Simulation summary

According to PBE, orthorhombic B2 Ir2 Tm1 (Fddd) (remark: 4f moments left out) has a net magnetization of 0.00 μ_B/atom.
At the PBE level, orthorhombic Cl1 S1 Sc1 (Pmmn) shows a net magnetization of 0.00 μ_B/atom.
According to PBE, tetragonal Na1 Se2 Tl1 (I4̄2d) has a net magnetization of 0.00 μ_B/atom.
According to PBE, rhombohedral C1 Ga1 Mn3 (R3̄m) has a net magnetization of 0.00 μ_B/atom. In experiments on C1 Ga1 Mn3 (Pm-3m), the saturation moment per atom is 0.6622 μB (powder, in a saturating field, 4.2 K, high-field magnetisation).